Computed values

CdAl4P4S (space group #160) / r²SCAN+D4 / enthalpy of formation -0.76 eV atom⁻¹
copper lead phosphide CuPb2P3 (space group #44) / PET-OMAD-S (machine-learned potential) / Voigt–Reuss–Hill shear modulus 18.95 GPa / Young's modulus (Voigt–Reuss–Hill average) 51.50 GPa / polycrystalline Poisson's ratio ν (Hill average) 0.359 / longitudinal sound speed in the polycrystalline material 3.617 km s⁻¹ / polycrystalline shear wave velocity 1.698 km s⁻¹ / Debye temperature from elastic constants 197.2 K
calcium aluminum sulfide CaAl2S4 (space group #97) / DFT (PBEsol) / C33 147.0 GPa / C44 26.47 GPa / polycrystalline Poisson's ratio ν (Hill average) 0.254 / longitudinal sound speed in the polycrystalline material 5.613 km s⁻¹ / polycrystalline shear wave velocity 3.224 km s⁻¹ / Debye temperature from elastic constants 385.3 K
β-BeO, under uniaxial strain of +2% in the [110] direction / PET-MAD-S 1.6 (machine-learned potential) / V/N 7.2 Å³/atom; vs experiment: unstrained BeO (P42/mnm): volume = 6.97 Å³/atom (diffraction)